Calculated properties

γ-aluminium oxide hydroxide in Cmc2₁ | r²SCAN+rVV10 | enthalpy of formation: -2.54 eV atom⁻¹; vs lab value: formation enthalpy -994.2 kJ/mol, or -2.576 eV/atom (powder, 298 K, high-temperature oxide-melt drop solution calorimetry)
TaBO4 in I41/amd | r2SCAN meta-GGA | enthalpy of formation: -2.93 eV atom⁻¹
Ba2Rh3Ir in R-3m | DFT (PBEsol) | enthalpy of formation: -0.10 eV atom⁻¹
Ca₃BN₃ in P4/mmm | r2SCAN meta-GGA | enthalpy of formation: -1.27 eV atom⁻¹
VSb₂ (vanadium diantimonide) in I4/mcm | DFT (PBE) | enthalpy of formation: -0.06 eV atom⁻¹
full-Heusler SnZrRu₂ | r2SCAN meta-GGA | enthalpy of formation: -0.66 eV atom⁻¹
Al2SeS in R3m | optB88-vdW | enthalpy of formation: -0.92 eV atom⁻¹
NaScTiO4 in Pnma | r²SCAN+rVV10 | enthalpy of formation: -3.28 eV atom⁻¹
SnYI in P4/nmm | r²SCAN+rVV10 | enthalpy of formation: -1.07 eV atom⁻¹
CdBa₂O₂Br₂ in C2/m | r²SCAN+rVV10 | enthalpy of formation: -2.34 eV atom⁻¹
YNiAl4 in Cmcm | r2SCAN meta-GGA | enthalpy of formation: -0.58 eV atom⁻¹; vs lab value: formation enthalpy -327 kJ/mol (high-temperature direct synthesis calorimetry)
AuThSi in P6̄m2 | DFT (PBE) | enthalpy of formation: -0.79 eV atom⁻¹